First-principles data

Q: What does HISS give for Heusler Au₂InY?
A: The V/N is 20.9 Å3/atom.
Experimentally, it has a volume of 20.58 Å³/atom (diffraction).

Task: estimate the BEEF-vdW result for double perovskite Ba₂O₆ScTa [Fm3̄m].
Answer: V/N 14.4 Å3/atom

Q: What does SevenNet-l3i5 (machine-learned potential) give for NiO₆Sn₂Zn [R3]?
A: The V/N is 11.7 Å3/atom.

Task: estimate the SevenNet-0 (machine-learned potential) result for As₂CsK₂Rb₃ [P3m1] (+1% uniaxial strain along [0001]).
Answer: V/N 43.7 Å3/atom

Task: estimate the EAM (force field) result for AlCuMoNi [F4̄3m].
Answer: V/N 14.0 Å3/atom

Q: What does MS-PBEl give for α-Zn2V2O7 [C2/c] (-1.5% uniaxial strain along [001]) (remark: doubtful: the cell may not be fully relaxed)?
A: The V/N is 13.9 Å3/atom.
When unstrained Zn2V2O7 (C2/m) is measured, the volume is 12.71 Å³/atom (diffraction).

Q: What does DFT (PBEsol) give for HfO₂ [C2/m]?
A: The V/N is 14.4 Å3/atom.
When HfO2 (P21/c) is measured, the volume is 11.53 Å³/atom (diffraction).

Q: What does DFT-LDA give for B2 PdCu [Pm-3m] (at 4 GPa)?
A: The V/N is 12.4 Å3/atom.
Experimentally, PdCu (Pm-3m) at ambient pressure has a volume of 13.34 Å³/atom (diffraction).

Task: estimate the r2SCAN+SOC result for ordered In₀.₅Ga₀.₅Se [P2₁/m].
Answer: V/N 31.2 Å3/atom

Task: estimate the PET-OMAD-S (machine-learned potential) result for CdSnSe2 [P4/mmm].
Answer: V/N 24.1 Å3/atom

Q: What does PET-MAD-S 1.6 (machine-learned potential) give for LiO [C2/m] (at 1.5 GPa)?
A: The V/N is 8.6 Å3/atom.
When LiO (P63/mmc) at ambient pressure is measured, the volume is 8.37 Å³/atom (diffraction).

Task: estimate the SevenNet-0 (machine-learned potential) result for CdHOF [Pmn21].
Answer: V/N 12.1 Å3/atom

Q: What does DFT-LDA give for AlB₂InP₄ [Pmm2]?
A: The V/N is 16.2 Å3/atom.

Task: estimate the DFT (PBEsol) result for AlCuMg [Imma] (at 10 GPa).
Answer: V/N 14.1 Å3/atom

Task: estimate the DFT (PBEsol) result for Ba₂O₄Ta [I4/mmm] (at 4 GPa).
Answer: V/N 15.2 Å3/atom

Q: What does HSE06 hybrid DFT give for AgO₄Se [P1̄] (remark: doubtful: it relaxed to a cell whose proportions differ from the given one's by over 8%)?
A: The V/N is 16.8 Å3/atom.